First-principles data

Crystal & Space group & Functional & Mean atomic volume [Å³/atom] & experimental value \\
\hline
Na₃Ca₃AlAs₄ & P6₃mc & r2SCAN+rVV10 & 24.7 & volume 25.07 Å³/atom (diffraction) \\
Li₂CuAl & F-43m & r²SCAN & 13.6 & - \\
Mg₆VO₈ & Fm-3m & HSE & 9.8 & - \\
Ta₂Fe₃Ga & P6₃/mmc & r²SCAN & 13.7 & - \\
C₂H₆Te₂ & C2/c & r2SCAN+D4 & 14.2 & - \\
RbBaBr₃ & R3c & r2SCAN+rVV10 & 43.5 & - \\
Sc₄Ni₃Si & Pmm2 & r²SCAN & 16.9 & - \\
CrS & P63/mmc & r²SCAN & 16.0 & volume 14.81 Å³/atom (diffraction) \\
Mn₂FeNbO₆ & R3 & r2SCAN+U & 11.2 & - \\
Mn₂VGa & Fm-3m & r²SCAN & 13.8 & volume 14.15 Å³/atom (diffraction) \\
BiSe₂ (bismuth diselenide) & C2/m & r2SCAN+rVV10 & 27.8 & - \\
FeScW₂O₈ & P-1 & r2SCAN+U & 11.4 & - \\